Calculated properties

CaMnSi2O6 in R-3
functional: r2SCAN meta-GGA
remark: doubtful
reciprocal of the direction-averaged inverse hole effective mass: 5.468 m0

Hg3STe2 in No. 186
functional: r2SCAN meta-GGA
cell volume per atom: 32.3 Å³/atom

2H-WSe2
functional: r2SCAN+D3(BJ)
computed bandgap: 1.11 eV
measured: band gap = 1.2 eV (2H)

thallium cadmium rhodium bromide (TlCdRhBr6) in No. 149
functional: PET-MAD-S 1.6 (machine-learned potential)
B0: 18 GPa

antifluorite Na2S in Fm-3m
functional: HSEsol
computed bandgap: 3.43 eV

Ta5Pd intermetallic in No. 65
functional: r2SCAN meta-GGA
length of lattice vector a: 4.660 Å
cell parameter along the b axis: 13.50 Å
unit-cell parameter c: 3.316 Å
D_calc: 16.09 g cm⁻³
nearest-neighbor distance averaged over all atoms: 2.789 Å
average distance from Pd to its 14 nearest neighbors: 3.012 Å

Li2Nb2Se3S in No. 156
functional: MS-PBEl
reciprocal of the direction-averaged inverse hole effective mass: 0.667 m0

cesium rubidium calcium chloride (CsRbCaCl4) in No. 107, (001) plane strained biaxially by -1.2%
functional: PET-OMat-S (machine-learned potential)
cell volume per atom: 35.2 Å³/atom

B2 RhAl in No. 221, uniaxial [110] strain of -2%
functional: r2SCAN meta-GGA
cell volume per atom: 13.1 Å³/atom

cesium potassium lanthanum telluride (Cs2KLa3Te6) in No. 12
functional: DFT (PBEsol)
S-wave velocity of the polycrystalline material: 1.677 km s⁻¹
Debye temperature (elastic): 161.8 K

W3Te4S2 in No. 1
functional: optB88-vdW
reciprocal of the direction-averaged inverse hole effective mass: 1.166 m0
enthalpy of mixing ΔH_mix from the R3m end members WS2 and WTe2: 13.53 meV atom⁻¹

ZrPtS3Te in P3m1
functional: r2SCAN+rVV10
density of electronic states g(E) within roughly 0.2 eV on either side of the Fermi level: 0.169 states/eV per atom

cadmium gallium bismuth selenide (CdGa4Bi4Se) in No. 160
functional: PET-OMAD-S (machine-learned potential)
Hill-averaged shear modulus GH: 16.11 GPa
Young's modulus (Voigt–Reuss–Hill average): 42.81 GPa
elastic stiffness coefficient c11: 67.93 GPa
elastic stiffness coefficient c12: 31.60 GPa
elastic stiffness coefficient c13: 25.94 GPa
elastic stiffness coefficient c33: 72.63 GPa

GaIn4As3N2 in Imm2
functional: r2SCAN meta-GGA
ΔEf: -0.19 eV/atom

Nb5Hf intermetallic in No. 12, -1.5% strain along the [100] axis, no transverse cell relaxation
functional: DFT (PBEsol)
computed bandgap: 0.00 eV

potassium thallium indium oxide (K3Tl2InO6) in No. 12
functional: DFT (PBEsol)
remark: without LO-TO splitting
highest phonon wavenumber at q = 0 (without LO–TO splitting): 440 cm-1

cadmium mercury magnesium telluride (CdHg2MgTe4) in No. 82
functional: HSE06 hybrid DFT
remark: without LO-TO splitting
highest phonon wavenumber at q = 0 (without LO–TO splitting): 244 cm-1

Na2SiSO6 in R3
functional: SevenNet-0 (machine-learned potential)
lowest optical-branch frequency at the BZ center (negative for an imaginary mode): 186.5 cm-1

magnesium cadmium zinc telluride (MgCdZn2Te4) in No. 160
functional: MACE-MPA-0 (machine-learned potential)
ΔEf: -0.58 eV/atom

strontium ruthenium nitride (Sr2RuN2) in No. 139
functional: PET-MAD-S 1.6 (machine-learned potential)
B0: 67 GPa

zirconium nitride (Zr2N) in No. 166
functional: HISS
remark: without LO-TO splitting
highest phonon wavenumber at q = 0 (without LO–TO splitting): 555 cm-1

wurtzite BP
functional: MS2
cell volume per atom: 11.6 Å³/atom
measured: BP (F-43m): volume = 11.68 Å³/atom (diffraction)

Hf3CN2 in No. 71
functional: HISS+SOC
computed bandgap: 0.00 eV

Cu2In2S3Te in No. 5, shear strain of +1.2% between the [100] and [010] directions
functional: DFT (PBEsol)
strain energy per atom: 0.337 meV atom⁻¹
tangential stress: 0.399 GPa